Simulation summary

compound, symmetry, case, functional, remark, calculated energy band gap [eV], experiment
Hf2MoCu, "P4/mmm, tetragonal", at the lattice parameters of Hf2MoPt, HSE06, -, 0.00, -
Cd4Zn2Se3STe2, "C2, monoclinic", -, PBE0-1/3, -, 2.50, -
IrAgCuGa, "F-43m, cubic", at the lattice parameters of IrPdCuGa, AM05, -, 0.00, -
B2 ruthenium monosilicide, -, "[110], [001] shear strain component = +3.38%", PBEsol+DMFT, -, 0.00, unstrained RuSi (P213): band gap = 0.26 eV (electrical transport)
HfZr2Rh, "P4/mmm, tetragonal", -, HSE06, -, 0.00, -
Rb2TeO2F4, "I4/m, tetragonal", -, PBEsol, -, 3.31, -
WN2 (tungsten dinitride), "Fd-3m, cubic", -, HSE06, -, 1.43, -
Cd2Zn3S2Se3, "Imm2, orthorhombic", "(001) biaxial strain, ε = +0.5%", RS-DDH, -, 2.11, -
Ba2SH2, "I4/mmm, tetragonal", -, HSE06, -, 3.31, -
Zn5SSe4, "R3m, rhombohedral", -, PBEsol, -, 1.27, "ZnS0.2Se0.8 (P63mc): band gap = 2.84 eV (nanostructure, UV-vis absorption edge)"
CaAuGe, "P-6m2, hexagonal", at the lattice parameters of BaAuGe, LDA (VWN), -, 0.00, -
Sc2InGaO6, "P-3m1, trigonal", 6 GPa, GW (G₀W₀@PBEsol), -, 3.81, -
Mg3Zn2S5, "R-3m, rhombohedral", -, r²SCAN, -, 1.96, -
RbCuAg2TeSe, "Cm, monoclinic", -, HSE06, -, 2.47, -
In4AlP3Sb2, "Imm2, orthorhombic", -, LDA, -, 0.00, -
Sc4PSe3, "Pm-3m, cubic", "(111) biaxial strain, ε = +2%", HSE06, -, 0.00, -
InBi (indium bismuthide), "P4/nmm, tetragonal", "[100], [001] shear strain component = +2.25%", HSEsol, -, 0.00, -
ZrTa3Si4Te4, "I4mm, tetragonal", "(001) biaxial strain, ε = +2.4%", r²SCAN+D3(BJ), -, 0.00, -
GaAl2N3, "P-3m1, trigonal", "[0001], [1-100] shear strain component = +3.6%", HSE06, -, 3.97, "GaAl2N3 (alloy, P63mc): band gap = 4.87 eV (film, optical transmittance and reflectance)"
In3GaSe2S2, "R3m, rhombohedral", "uniaxial strain ∥ [11-20]: +3%, transverse dimensions constant", HSE06+D3(BJ), -, 1.23, -
Cs2CaCd2S4, C2/m, -, BEEF-vdW, -, 1.95, -
Ca3ZnO4, "Cmmm, orthorhombic", -, evGW@r²SCAN, -, 5.62, -
B4Se4Cl3F, Amm2, -, RS-DDH, -, 3.84, -
Sn3O4 (tritin tetroxide), "P2_1/c, monoclinic", "(100) biaxial strain, ε = +1.2%", HSE06, -, 2.58, "Sn3O4 (P21/c): band gap = 2.61 eV (nanostructure, diffuse reflectance)"
Sr4BiTe2Br, "I4/mmm, tetragonal", -, optB88-vdW, -, 1.01, -
LiLa2CuO2S2, P-4m2, -1.6% biaxial strain in the (100) plane, evGW0@r²SCAN, -, 3.69, -
o-hafnium oxide, "Pca2_1, orthorhombic", +1% [100] uniaxial strain, LAK, -, 5.10, "unstrained HfO2 (monoclinic, P21/c): band gap = 5.7 eV"
B20 RuGe, "P2_13, cubic", +1% [110] uniaxial strain, PBEsol, doubtful: the gap is so narrow that the bands may be crossed or inverted, 0.10, "unstrained RuGe (B20 cubic, P213): band gap = 0.15 eV (ceramic, electrical resistivity)"
LaAgCdAs2, "P3m1, trigonal", -, DD-r²SCANH, -, 1.13, -
SnGeSi4, "I-4m2, tetragonal", -, PBE0, -, 1.54, -
HfPd2Al, "P6_3/mmc, hexagonal", -, LDA, -, 0.00, "HfPd2Al (L2_1, Fm-3m): band gap = 0 eV (a metal, no gap)"
TiMoAu, "P4/nmm, tetragonal", -, PBEsol, -, 0.00, -